First-principles data

Crystal  Symmetry  System  measured  Method  Result
Zr5PdGe2  Cmcm, orthorhombic  -  -  DFT (r2SCAN)  mass per unit volume 7.38 g/cm^3; decomposition energy (negative if stable) 86 meV per atom; cohesion energy 5.73 eV/atom; electronic density of states at the Fermi level N(E_F) 0.68 per eV per atom
Ca2Y2Te5  P-3m1, trigonal  -  -  r2SCAN+rVV10  heat of formation -1.75 eV/atom
rocksalt scandium antimonide  Fm-3m, cubic  -  formation enthalpy -224 kJ/mol, or -1.161 eV/atom (298 K, direct synthesis calorimetry)  r2SCAN+rVV10  heat of formation -1.13 eV/atom
SrBiNiTaO6  Pc, monoclinic  -  -  hybrid DFT (HSE06)  atomic volume 12.8 Å3/atom
ZrWC2  P6_3/mmc, hexagonal  -  -  DFT (r2SCAN)  compression modulus 311 GPa
NiAlO(AsO4)  Pnma  neutral O vacancy, O-rich  -  r2SCAN+U  formation enthalpy 2.67 eV
Ta55Sb8Se10  C2, monoclinic  -  -  DFT (r2SCAN)  atomic volume 20.1 Å3/atom
Hf5Te4  I4/m, tetragonal  -  -  DFT-PBEsol  compression modulus 86 GPa
Na2BiNbO6  R3  -  -  SCAN  atomic volume 13.4 Å3/atom
Ru11TcO47Br  P1, triclinic  gap: HSE06, wavelength: 589, thickness: 500  -  DFT (r2SCAN)  calculated Kane energy E_P of the lowest direct interband transition 0.04 eV
Ti13Nb3As12  R3, rhombohedral  O in an interstitial position  -  DFT (r2SCAN)  binding energy for single-O insertion 2.03 eV; V(host + one O atom) − V(host) 12.0 Å^3; net spin moment change of the simulation cell after inserting one oxygen atom 2.27 μ_B
sodium niobate (NaNbO3)  R3c, rhombohedral  -  -  DFT-PBEsol  shear modulus G 52 GPa; modulus of elasticity in tension 136 GPa